DFT results

We ran MACE-MPA-0 (machine-learned potential) on trigonal Pd5Co9 [P3m1] and found that its VRH shear modulus G is 77.07 GPa, its Hill-averaged Young's modulus is 202.4 GPa, its elastic stiffness c11 is 299.1 GPa, its elastic stiffness c12 is 141.9 GPa, its elastic stiffness c13 is 102.8 GPa and its elastic stiffness c33 is 332.4 GPa.
We ran MACE-MPA-0 (machine-learned potential) on monoclinic AlLu3O6 [Cm] and found that its VRH shear modulus G is 48.85 GPa, its Hill-averaged Young's modulus is 120.2 GPa, its highest zone-center phonon frequency of the computed cell is 733.1 cm-1, its ν_H is 0.231, its v_L (polycrystal) is 4.189 km/s and its speed of sound (shear waves, polycrystal) is 2.479 km/s.
When cubic B4P3N [Pm-3m] is calculated with MACE-MPA-0 (machine-learned potential), the VRH shear modulus G is 109.6 GPa, the Hill-averaged Young's modulus is 270.9 GPa and the highest zone-center phonon frequency of the computed cell is 409.4 cm-1.
When rhombohedral CdPb3S4 [R-3m] is calculated with PET-OMat-S (machine-learned potential), the VRH shear modulus G is 19.84 GPa, the Hill-averaged Young's modulus is 53.18 GPa, the elastic stiffness c11 is 76.46 GPa, the elastic stiffness c12 is 45.53 GPa, the elastic stiffness c13 is 43.41 GPa and the elastic stiffness c33 is 82.89 GPa.
When monoclinic In2Al4P2As3Sb [Cm] is calculated with PET-MAD-S 1.6 (machine-learned potential), the VRH shear modulus G is 33.84 GPa, the Hill-averaged Young's modulus is 86.10 GPa, the highest zone-center phonon frequency of the computed cell is 412.1 cm-1, the alloy formation enthalpy from the Cm parent compounds In6P2As3Sb and Al6P2As3Sb is 12.54 meV atom⁻¹, the ν_H is 0.272 and the empirically predicted hardness H_V is 5.110 GPa.
We ran SevenNet-l3i5 (machine-learned potential) on rhombohedral Ti6Hf2C5 [R-3m] and found that its VRH shear modulus G is 83.09 GPa, its Hill-averaged Young's modulus is 213.1 GPa, its elastic stiffness c11 is 287.9 GPa, its elastic stiffness c12 is 106.2 GPa, its elastic stiffness c13 is 101.2 GPa and its elastic stiffness c33 is 275.3 GPa.
When Hg2SSe [P3m1] is calculated with PBEsol+D3 (remark: doubtful), the VRH shear modulus G is 8.90 GPa, the Hill-averaged Young's modulus is 25.47 GPa, the elastic stiffness c11 is 72.55 GPa, the elastic stiffness c12 is 58.17 GPa, the elastic stiffness c13 is 50.59 GPa and the elastic stiffness c33 is 83.57 GPa.
We ran rev-vdW-DF2 on hexagonal WOSe [P-6m2] (remark: doubtful) and found that its VRH shear modulus G is 23.30 GPa, its Hill-averaged Young's modulus is 63.26 GPa, its elastic stiffness c11 is 240.4 GPa, its elastic stiffness c12 is 165.1 GPa, its elastic stiffness c13 is 17.46 GPa and its elastic stiffness c33 is 49.06 GPa.
We ran r2SCAN on cubic Ti2CaSrO6 [Fm-3m] and found that its VRH shear modulus G is 119.7 GPa, its Hill-averaged Young's modulus is 297.4 GPa, its ν_H is 0.242, its v_L (polycrystal) is 8.803 km/s, its speed of sound (shear waves, polycrystal) is 5.136 km/s and its Θ_D (elastic) is 747.4 K.
When cubic Si7Ge [P-43m] is calculated with PBEsol, the VRH shear modulus G is 60.23 GPa, the Hill-averaged Young's modulus is 147.9 GPa, the ΔE_mix vs. Fd-3m Ge and Fd-3m Si is 4.365 meV atom⁻¹, the ν_H is 0.228, the empirically predicted hardness H_V is 9.095 GPa and the v_L (polycrystal) is 7.887 km/s.
We ran PBE on monoclinic Sc2LiNaF8 [P2/m] and found that its VRH shear modulus G is 17.12 GPa, its Hill-averaged Young's modulus is 47.08 GPa, its highest zone-center phonon frequency of the computed cell is 508.1 cm-1, its ν_H is 0.375, its v_L (polycrystal) is 5.251 km/s and its speed of sound (shear waves, polycrystal) is 2.349 km/s.
When rhombohedral GaTlZnO4 [R3m] is calculated with SevenNet-0+D3(BJ) (machine-learned potential), the VRH shear modulus G is 40.36 GPa, the Hill-averaged Young's modulus is 111.5 GPa, the elastic stiffness c11 is 212.9 GPa, the elastic stiffness c12 is 140.2 GPa, the elastic stiffness c13 is 124.4 GPa and the elastic stiffness c33 is 205.8 GPa.
When rhombohedral Zn2PBr [R3m] is calculated with PET-OMAD-S+D3(BJ) (machine-learned potential), the VRH shear modulus G is 17.75 GPa, the Hill-averaged Young's modulus is 46.90 GPa, the elastic stiffness c11 is 106.8 GPa, the elastic stiffness c12 is 52.45 GPa, the elastic stiffness c13 is 14.63 GPa and the elastic stiffness c33 is 54.82 GPa.
When diamond-cubic Ge [Fd-3m] is calculated with LDA, the VRH shear modulus G is 55.90 GPa, the Hill-averaged Young's modulus is 133.8 GPa, the elastic stiffness c11 is 129.3 GPa, the elastic stiffness c12 is 45.57 GPa, the elastic stiffness c44 is 67.81 GPa and the ν_H is 0.197. When Ge (Fd-3m) is measured, the shear modulus is 54.8 GPa, the Young's modulus is 138 GPa, the C11 is 129 GPa (cubic, single crystal, 298 K), the C12 is 47.9 GPa (single crystal, 293 K, ultrasonic), the C44 is 67.1 GPa (at room temperature, by ultrasonic waves, on a single crystal) and the Poisson's ratio is 0.207 (isotropic average of measured elastic constants).
We ran PET-OMat-S (machine-learned potential) on orthorhombic W3VZr2Si3 [Amm2] and found that its VRH shear modulus G is 97.44 GPa, its Hill-averaged Young's modulus is 250.6 GPa, its highest zone-center phonon frequency of the computed cell is 452.7 cm-1, its alloy formation enthalpy from the P-62m parent compounds ZrWSi and VWSi is 34.42 meV atom⁻¹, its ν_H is 0.286 and its v_L (polycrystal) is 5.707 km/s.
We ran MACE-MPA-0 (machine-learned potential) on rhombohedral In2PSb [R3m] and found that its VRH shear modulus G is 18.27 GPa, its Hill-averaged Young's modulus is 48.64 GPa, its elastic stiffness c11 is 80.55 GPa, its elastic stiffness c12 is 36.45 GPa, its elastic stiffness c13 is 30.98 GPa and its elastic stiffness c33 is 74.41 GPa.